With PBEsol, we obtain for Sc$_4$InGaS$_2$ (P-6m2) (1 + 1 superlattice) a density of electronic states g(E) within roughly 0.4 eV on either side of the Fermi level of 0.544 states/eV per atom. Calculations on CsKV$_2$N$_4$ (F-43m) with HSE06 yield a conduction-band effective mass of 0.28 m_e. With PET-MAD-S 1.6 (machine-learned potential), we obtain for La$_4$MgAgPb$_2$ (P4/nmm) (2 + 2 superlattice) (remark: doubtful: it relaxed to a cell whose proportions differ from the given one's by over 8%) a formation energy from the elements of -0.5 eV per atom. Calculations on Sc$_6$Ru$_4$FeCo (P4/mmm) (1 + 1 superlattice) with MACE-MPA-0 (machine-learned potential) yield a modulus of rigidity (Hill average) of 55.72 GPa, a polycrystalline Young's modulus (Hill) of 145.6 GPa, a C11 of 239.4 GPa, a C12 of 70.35 GPa, a C13 of 71.46 GPa and a C33 of 222.9 GPa. Calculations on InGa$_2$AsPSb (Pmm2) (1 + 1 superlattice) with PET-MAD-S 1.6 (machine-learned potential) yield a formation energy from the elements of -0.3 eV per atom. With PET-OMat-S (machine-learned potential), we obtain for Nb2Co3Ru (R-3m) a modulus of rigidity (Hill average) of 97.96 GPa, a polycrystalline Young's modulus (Hill) of 256.4 GPa, a C11 of 353.0 GPa, a C12 of 147.7 GPa, a C13 of 160.4 GPa and a C33 of 367.6 GPa. With PET-OMAD-S (machine-learned potential), we obtain for Hf$_4$Ir$_3$Rh$_3$ (Cmme) (2 + 2 superlattice) an atomic volume of 16 Å³/atom. With SG4, we obtain for Ca2PtRhSi2 (P-4m2) (1 + 1 superlattice) a calculated band gap of 0.0 eV. With PBEsol, we obtain for Rb$_2$CuAuC$_4$ (P4/mmm) (1 + 1 superlattice) an atomic volume of 25 Å³/atom. Calculations on IrGa (Pnma) with LAK (remark: doubtful: it includes the strain energy of another functional's geometry) yield a formation energy from the elements of -0.4 eV per atom. In experiments on IrGa (Pm-3m), the formation enthalpy is -86.6 kJ/mol (298 K, direct synthesis calorimetry). Calculations on Nb$_2$Fe (I4/mmm) with PBEsol yield a modulus of rigidity (Hill average) of 41.97 GPa, a polycrystalline Young's modulus (Hill) of 117.6 GPa, a C11 of 257.2 GPa, a C12 of 192.8 GPa, a C13 of 163.6 GPa and a C33 of 243.4 GPa. With PBEsol, we obtain for LaYNi$_2$Au (Amm2) (3 + 3 superlattice) a calculated band gap of 0.0 eV. With HSE06, we obtain for Ba$_2$Sr$_2$Pt$_2$AuZn (P3m1) (4 + 4 superlattice) a calculated band gap of 0.0 eV. Calculations on Nb$_2$Pd (I4/mcm) with PBEsol yield an atomic volume of 17 Å³/atom. Calculations on Co$_{10}$CuPd (P-6m2) (2 + 2 superlattice) with PBEsol yield a formation energy from the elements of 0.1 eV per atom. With PBEsol, we obtain for chalcopyrite CdSiAs$_2$ (I-42d) a directional harmonic mean hole mass ⟨1/m$_h$*⟩⁻¹ of 0.103 m_e.